Computed values

| Crystal | Space group | Case | Theory | Remark | Result | lab value |
|---|---|---|---|---|---|---|
| BaGa6Ir | P4/mmm | (201) face | DFT-r2SCAN | - | surface energy 0.93 J/m² | - |
| La5Si3 | P63/mcm | - | DFT-r2SCAN | - | volume 30.2 Å³ per atom | La5Si3 (I4/mcm): volume = 28.05 Å³/atom (diffraction) |
| Fm-3m Au(100) on R-3m CuAlO2(01-12) | - | - | r2SCAN+rVV10 | this method failed a lab check: work of separation | work of separation 1.06 J/m² | - |
| tetragonal Nb5Se4(100) deposited on orthorhombic silicon disulfide (100) | - | - | r2SCAN+rVV10 | this method failed a lab check: work of separation | work of separation 0.338 J/m² | - |